Simulation summary

We ran RS-DDH on K2H4CdCr2O10 (P-1) and found that its calculated widest gap in the density of states around EF is 5.915 eV and its calculated highest occupied to lowest unoccupied eigenvalue gap is 5.915 eV.
When the neutral S vacancy (V_S) (site 1 of 4) in CdZn6S7 (C2) (28 atoms per supercell) is calculated with r2SCAN+D3(BJ)-ATM, the calculated widest gap in the density of states around EF is 2.418 eV and the calculated highest occupied to lowest unoccupied eigenvalue gap is 2.418 eV.
When a neutral Sb-on-Fe antisite defect (Sb_Fe) in Ca3Fe3Si2SbO14 (P321) (46 atoms per supercell) is calculated with DFT-PBEsol (remark: not the ground state), the calculated widest gap in the density of states around EF is 0.768 eV and the calculated highest occupied to lowest unoccupied eigenvalue gap is 0.000 eV.
When a Pd-for-Lu substitution (Pd_Lu) in M'-type LuTaO4 (1 in every 4 substituted) is calculated with AM05, the calculated widest gap in the density of states around EF is 1.940 eV and the calculated highest occupied to lowest unoccupied eigenvalue gap is 0.000 eV.
When a neutral Se interstitial (Se_i) in CdZn7SeTe7 (P1) (32 atoms per supercell) is calculated with DFT (r2SCAN), the calculated widest gap in the density of states around EF is 1.060 eV and the calculated highest occupied to lowest unoccupied eigenvalue gap is 1.060 eV.
When Li substituting for Na in CsNa2As (Pmmn) (1 in 16) is calculated with HISS, the calculated widest gap in the density of states around EF is 0.999 eV and the calculated highest occupied to lowest unoccupied eigenvalue gap is 0.999 eV.
We ran rSCAN on Se substituting for P (next to 2 Al and 2 In) in InAl2P2Sb (Cm) (12.5% Se) and found that its calculated widest gap in the density of states around EF is 1.268 eV and its calculated highest occupied to lowest unoccupied eigenvalue gap is 0.000 eV.
We ran DFT (r2SCAN) on a Sb-for-Se substitution (Sb_Se) (site 1 of 3) in ordered CdSe0.75Te0.25 (Pc) (1 in every 12 substituted) and found that its calculated widest gap in the density of states around EF is 0.722 eV and its calculated highest occupied to lowest unoccupied eigenvalue gap is 0.000 eV.
When a neutral Te vacancy (next to 4 Cd) in Cd3ZnSTe3 (Amm2) (32-atom cell) is calculated with DFT (LDA), the calculated widest gap in the density of states around EF is 0.750 eV and the calculated highest occupied to lowest unoccupied eigenvalue gap is 0.750 eV.
When Hf substituting for Ta in wolframite-type ScTaO4 (P2/c) (25% Hf) is calculated with r2SCAN+D3(BJ), the calculated widest gap in the density of states around EF is 4.521 eV and the calculated highest occupied to lowest unoccupied eigenvalue gap is 0.000 eV.
When a neutral N vacancy (site 4 of 8) in ScGa5Al2N8 (Cm) (32-atom cell) is calculated with hybrid DFT (HSE06) (remark: doubtful: a missing or small moment may come from starting with too little spin, or none), the calculated widest gap in the density of states around EF is 2.184 eV and the calculated highest occupied to lowest unoccupied eigenvalue gap is 0.000 eV.
When β-Li3TaO4 is calculated with BEEF-vdW, the calculated widest gap in the density of states around EF is 4.774 eV and the calculated highest occupied to lowest unoccupied eigenvalue gap is 4.774 eV. When Li3TaO4 (C2/c) is measured, the smallest direct gap is 4.85 eV (diffuse reflectance).
We ran HISS on N substituting for O (site 4 of 4) in LaTiP2O8 (C2) (1 in 32) (remark: doubtful) and found that its calculated widest gap in the density of states around EF is 3.867 eV.
We ran DSH on InGa7P5As3 (Pm) and found that its calculated widest gap in the density of states around EF is 1.928 eV and its calculated highest occupied to lowest unoccupied eigenvalue gap is 1.928 eV.
When a neutral As-on-Sb antisite defect (As_Sb) in B4PAs2Sb (Pmm2) (32 atoms per supercell) is calculated with MVS, the calculated widest gap in the density of states around EF is 0.858 eV and the calculated highest occupied to lowest unoccupied eigenvalue gap is 0.858 eV.
When neutral F at an interstitial site (F_i) in BaLa2S4 (Cmcm) (28 atoms per supercell) is calculated with DFT-PBEsol (remark: doubtful: the moment doesn't fit the electron count, so bands are partly filled on this k-mesh), the calculated widest gap in the density of states around EF is 1.480 eV and the calculated highest occupied to lowest unoccupied eigenvalue gap is 0.000 eV.